compound, space group, system, method, remark, calculated band gap [eV], experiment
monoclinic ZnGa2GeN4, "Pm, no. 6", fixed ZnAl2GeN4 cell, optB86b-vdW, -, 1.0, "unstrained ZnGa2GeN4 (alloy, P63mc): band gap = 3.02 eV"
rhombohedral RbCrS2, "R3m, no. 160", -2% biaxial strain parallel to (10-10), HSE06 hybrid DFT, -, 2.4, -
Hf2TaNbGe2, Immm, +4.5% shear strain between [001] and [010], vdW-DF-cx, -, 0.0, -
cubic CaYCuAg, "F-43m, no. 216", fixed CaYAuAg cell, HSE06 hybrid DFT, -, 0.0, -
CaO, F-43m, -, HSE06 hybrid DFT, -, 4.7, "CaO (Fm-3m): band gap = 6.9 eV (direct, optical)"
tetragonal Co4Ni3Pt3Cu2, "I4/mmm, no. 139", -, HSE06 hybrid DFT, -, 0.0, -
CaAl2C2, P-3m1, -3.6% biaxial strain in the (0001) plane, HSE06 hybrid DFT, -, 1.6, -
monoclinic Ru2RhNi, "P2/m, no. 10", -, HSE06 hybrid DFT, -, 0.0, -
tetragonal B2NP, "P-4m2, no. 115", +1% uniaxial deformation along [001], r2SCAN+D4, -, 0.7, -
CuHgInS3, P1, -, HSEsol, -, 0.6, -
orthorhombic In5NP3As, "Imm2, no. 44", -2% uniaxial deformation along [100], HSE06 hybrid DFT, -, 0.4, -
Sc3S2, R-3m, -, AM05, -, 0.0, -
tetragonal Sr3Lu2O5Te, "P4/mmm, no. 123", fixed Sr3Sc2O5Te cell, r2SCANh, -, 3.2, -
tetragonal PtZnAu2, "I4/mmm, no. 139", -, WC, -, 0.0, -
tetragonal VGeP, "P4/nmm, no. 129", fixed TaGeP cell, HISS, -, 0.0, -
FePdAl2, P4/mmm, -, HSE06 hybrid DFT, -, 0.0, -
trigonal BaNbBiO6, "P312, no. 149", -, r2SCAN0+SOC, -, 4.0, -
4H-Ge, "P63/mmc, no. 194", -2.4% uniaxial deformation along [11-20], QSGW, doubtful, 0.5, -
orthorhombic Ir2AgZn3, "Cmmm, no. 65", -, HISS, -, 0.0, -
hexagonal SiC, "P-6m2, no. 187", -1% uniaxial deformation along [0001], HSE12, -, 2.8, "unstrained SiC (8-layer polytype, P63mc): band gap = 2.8 eV (optical)"
hexagonal Cs3AgTe, "P63/m, no. 176", -1.5% uniaxial deformation along [0001], r2SCAN-L, -, 0.0, -
orthorhombic MgY2Al, "Immm, no. 71", -, HSE06 hybrid DFT, -, 0.0, -
fluorite-type PtGa2, Fm-3m, -, rVV10, -, 0.0, "band gap = 0 eV (CaF2 type, a metal, no gap)"
rhombohedral PbHg4S4Se, "R3m, no. 160", fixed CdHg4S4Se cell, TPSSh, -, 0.6, -
tetragonal MgCu, "P4/mmm, no. 123", -, DFT-LDA, -, 0.0, -
rhombohedral CoI3, "R-3, no. 148", under an applied pressure of 4.5 GPa, DD-r2SCANH, -, 1.1, -
SiGeO4, I-4m2, -, PBEsol+D3(BJ), -, 3.4, -
trigonal Al2SeS, "P3m1, no. 156", -, DD-PBE0, -, 2.5, -
Ca4BiTe2Br, I4/mmm, at 0.5 GPa, HSE06 hybrid DFT, -, 1.8, -
Ba2IrZnN, P4/mmm, +2% uniaxial strain along [110], rev-vdW-DF2, -, 0.0, -
orthorhombic AlB3As2P2, "Fmm2, no. 42", -, GW (G0W0 from r2SCAN), -, 1.4, -
orthorhombic Ba2Au, "Amm2, no. 38", -, HSE06 hybrid DFT, -, 0.0, -